First-principles data

| Crystal | Symmetry | System | Functional | Remark | Result | observed |
|---|---|---|---|---|---|---|
| ferruccite (NaBF4) | Cmcm | (001) surface, 13.8 Å film | PBE | - | ionization energy 9.2 eV | - |
| D022 Ga₃Ta | - | (100)-oriented surface, 3.8 Å thick | PBE | - | work function 3.9 eV | - |
| K2PtCl6-type TiRb₂Cl₆ | - | - | HSE03 | - | calculated band gap 3.2 eV | - |
| HfZrW2N4O4 | P1 | - | PBEsol | - | energy of formation -1.8 eV/atom | - |
| ZrO2 | - | (100) film, about 9 Å thick | LAK | - | ionization energy 5.4 eV | - |
| Ta₂AgLiO₆ | R3, no. 146 | neutral Ta-site vacancy (site 2 of 2), 40-atom simulation cell | PBE | - | net spin moment of the cell 1 μB; largest spin moment on one atom 0.301 μB | - |
| Zr2CSe | R-3m | neutral Se-on-C antisite, 28-atom cell, from the pure elements | PBE | doubtful: it includes the strain energy of another functional's geometry | defect formation energy 1.8 eV | - |
| YGaO3 | R32 | - | MACE-MPA-0 (machine-learned potential) | - | energy of formation -2.7 eV/atom | - |
| β-GaN | - | - | GFN1-xTB (tight binding) | - | volume 13 Å³/atom | GaN (P63mc): volume 11.52 Å³/atom (diffraction) |
| ordered AlSb₀.₇₅P₀.₂₅ | P4̄3m, no. 215 | Te incorporated on the Sb sublattice, 1 in every 12 substituted | PBE | - | lattice constant a 6.049 Å; mean distance from the doped site to its 4 nearest neighbours 2.763 Å; change in volume per atom 0.262 % | - |
| CdMg₆O₇ | R3̄m, no. 166 | Cl incorporated on the O sublattice (site 1 of 4), 4.76% Cl doping | PBEsol | doubtful | net spin moment of the cell 0.118 μB; largest spin moment on one atom 0.009 μB | - |
| GaBP2 | R3m | (11-20) surface, 7.0 Å film | MACE-MPA-0+D3(BJ) (machine-learned potential) | - | surface energy 0.8 J/m2 | - |
| willemite-II Si₃N₄ | - | - | HSE06@PBE | - | calculated widest gap near the Fermi level 5.556 eV; calculated gap between filled and empty levels 5.556 eV | Si3N4 (amorphous): band gap 5.0 eV (approximate value) |
| NiCoGeSi | Pmm2, no. 25 | (110)-oriented surface, 6.7 Å thick | r2SCAN | - | density of states within about 0.2 eV of the Fermi level 0.658 states/eV per atom | - |
| Ba2TiMnSb4 | I-4m2 | (100) surface, 4.4 Å film | PBE | doubtful | ionization energy 4.1 eV | - |
| ordered Hf₀.₅Ti₀.₅Si | P2₁/m, no. 11 | (010)-oriented surface, 3.7 Å thick | PBE | - | surface energy 1.9 J/m2 | - |